Calculated properties

formula & space group & system & functional & remark & result & measured \\
\hline
RuHfN2 & P-3m1 & - & LAK & - & density of states within about 0.2 eV of the Fermi level 0.407 states/eV per atom & - \\
Al4B3P7 & Cm & - & PBEsol+D3(BJ) & doubtful & electron effective mass 0.35 electron masses & - \\
NbKSe3 & R3m & - & r2SCAN & - & electron effective mass 0.42 electron masses & - \\
VNb3N4 & R-3m & - & PBEsol & - & volume 10.0 Å³ per atom & - \\
LuLaO3 & P3m1 & at p = 4 GPa & PBEsol & - & volume 13.9 Å³ per atom & - \\
TiTa3Co8 & P3m1 & -1.5% uniaxial strain along [0001] & PBEsol & - & volume 12.0 Å³ per atom & - \\
BaAlSiH & P3m1 & - & PET-OMat-S (machine-learned potential) & - & volume 21.3 Å³ per atom & - \\
Ti2ZrN3 & I4/mmm & - & optB86b-vdW & - & density of states within about 0.2 eV of the Fermi level 0.393 states/eV per atom & - \\
Al3P2As & Imm2 & - & LDA & - & longest distance from P to its first shell of neighbours 2.367 Å & - \\
Ti4GeSi7 & C2 & +3% uniaxial deformation along [001] & PBEsol & - & volume 14.3 Å³ per atom & - \\
TiZrBa2O6 & P4/mmm & +2.4% uniaxial deformation along [110] & PBE & - & calculated band gap 1.73 eV & unstrained TiZrBa2O6 (alloy, Pm-3m): band gap 3.3 eV (diffuse reflectance) \\
Ni2Al3 & R-3m & +3% equibiaxial strain in (11-20) & PBEsol & - & lattice constant c 31.63 Å; density 4.774 g/cm³; mean distance to the nearest neighbour 2.482 Å; shortest distance from Al to its first shell of neighbours 2.434 Å; longest distance from Al to its first shell of neighbours 2.978 Å; strain normal to the (11-20) plane -2.543 % & unstrained Ni2Al3 (hexagonal, P-3m1): density 4.76 g/cm³ \\